Calculated properties

Cu2PbGeO4 (P-3m1), at 4 GPa by PET-OMAD-S (machine-learned potential) => atomic volume 13.6 Å3/atom
MgZnO2 (P3m1) by PET-OMAD-S (machine-learned potential) => atomic volume 11.9 Å3/atom
Cd7S6Se (R3m), (0001)-plane biaxial strain: -0.5% by PET-OMAD-S (machine-learned potential) => atomic volume 25.1 Å3/atom
β-elemental tin by LDA => atomic volume 26.0 Å3/atom; vs measured: volume 27.05 Å³/atom (diffraction)
Cd2SSe (R3m) by PBEsol => atomic volume 26.5 Å3/atom
PbGe7 (P3m1), at a pressure of 2 GPa by GFN1-xTB (tight binding) => atomic volume 25.4 Å3/atom
iron monotelluride (Fm-3m) by SCAN (remark: not the ground state; doubtful) => atomic volume 20.7 Å3/atom; vs measured: FeTe (P63/mmc): volume 17.67 Å³/atom (diffraction)
PbCd2S3 (Cc), Cc ordered phase by MACE-MPA-0 (machine-learned potential) => atomic volume 28.9 Å3/atom
Sn5Zn3S7Se (P3m1) by PET-OMat-S (machine-learned potential) => atomic volume 29.3 Å3/atom
kesterite-type copper magnesium tin sulfide by WC => atomic volume 20.6 Å3/atom
BeCd4Zn3Se8 (Pm) by LDA => atomic volume 23.5 Å3/atom
CdHgSTe (R3m) by PET-OMat-S (machine-learned potential) => atomic volume 31.6 Å3/atom
BC8 germanium by PBE => atomic volume 22.3 Å3/atom; vs measured: Ge (Fd-3m): volume 22.64 Å³/atom (298 K, diffraction)
Li2TiWO6 (R3), under uniaxial strain of -2.25% in the [0001] direction by PBE => atomic volume 10.2 Å3/atom
Au2CuSn3 (C2/m), (100)-plane biaxial strain: -2.4% by r2SCAN => atomic volume 21.0 Å3/atom
palladium monosilicide (P2_13) by AM05 => atomic volume 13.9 Å3/atom; vs measured: PdSi (Pnma): volume 14.51 Å³/atom (diffraction)
HfTaNi2 (P4/mmm) by SevenNet-l3i5 (machine-learned potential) => atomic volume 15.4 Å3/atom
MgZn3Se4 (P3m1) by AM05 => atomic volume 23.4 Å3/atom
InGaP2 (P3m1), (10-10)-plane biaxial strain: -0.75% by PBEsol => atomic volume 22.8 Å3/atom
ZrNbO4 (R-3m) by PBEsol => atomic volume 10.4 Å3/atom
TaNb3Co8 (R3m), (0001)-plane biaxial strain: -3% by PBEsol => atomic volume 11.8 Å3/atom
TiTaVSi6 (P2), (100)-plane biaxial strain: -1% by PBEsol => atomic volume 13.4 Å3/atom
Sc2AgTiN4 (P-6m2), -1.5% biaxial strain in the (0001) plane by revPBE => atomic volume 13.3 Å3/atom
AgCu2Al3 (Fmm2), (001)-plane biaxial strain: +0.8% by EAM (force field) => atomic volume 15.9 Å3/atom
GaAlP2 (P3m1) by PBE+D2 => atomic volume 20.0 Å3/atom
La3TlC (Pm-3m) by PBEsol => atomic volume 27.5 Å3/atom
Al6O (R-3m) by r2SCAN => atomic volume 21.5 Å3/atom
Ga2AlSb3 (P3m1), (0001)-plane biaxial strain: +0.8% by PET-OMAD-S (machine-learned potential) => atomic volume 29.1 Å3/atom
Mg2Zn3S5 (R3m), (0001)-plane biaxial strain: +3% by PET-MAD-S 1.6+D3(BJ) (machine-learned potential) => atomic volume 21.3 Å3/atom
RuCoIr2Si8 (P2/m) by PET-OMat-S (machine-learned potential) => atomic volume 14.9 Å3/atom
CdZnC4N4S4 (I-4), under uniaxial strain of -1.2% in the [001] direction by PET-OMAD-S (machine-learned potential) => atomic volume 20.1 Å3/atom
ReMoO6 (Imma), at 4.5 GPa by PBEsol => atomic volume 13.2 Å3/atom